- V4GaS8 (F-43m): PET-OMat-S (machine-learned potential) cell volume per atom 18 Å^3/atom [lab value: volume 17.34 Å³/atom (diffraction)]
- L12 Pd3Sn: CHGNet 0.3.0 (machine-learned potential) cell volume per atom 17 Å^3/atom [lab value: volume 15.61 Å³/atom (diffraction)]
- Na3LiInVO6 (P1): DFT (PBEsol) cell volume per atom 15 Å^3/atom
- ZnCd2Sb2P4 (P-42m): DFT (PBE) cell volume per atom 26 Å^3/atom
- Mo2S3Se (P2_1/m): rev-vdW-DF2 cell volume per atom 19 Å^3/atom
- LiNbN2 (R-3m): DFT (PBEsol) cell volume per atom 10 Å^3/atom
- CdTaVO6 (Cm): SevenNet-0 (machine-learned potential) cell volume per atom 13 Å^3/atom
- Fe8CN (Fm-3m): MACE-MPA-0 (machine-learned potential) cell volume per atom 11 Å^3/atom
- YGa3N4 (Pm): PET-OMat-S (machine-learned potential) cell volume per atom 13 Å^3/atom
- Ti7CrCN3 (C2): MACE-MPA-0 (machine-learned potential) cell volume per atom 13 Å^3/atom
- AgBiOTe (P4/nmm): SevenNet-l3i5 (machine-learned potential) cell volume per atom 22 Å^3/atom
- PdPtGeSi (Pm): PET-MAD-S 1.6 (machine-learned potential) cell volume per atom 16 Å^3/atom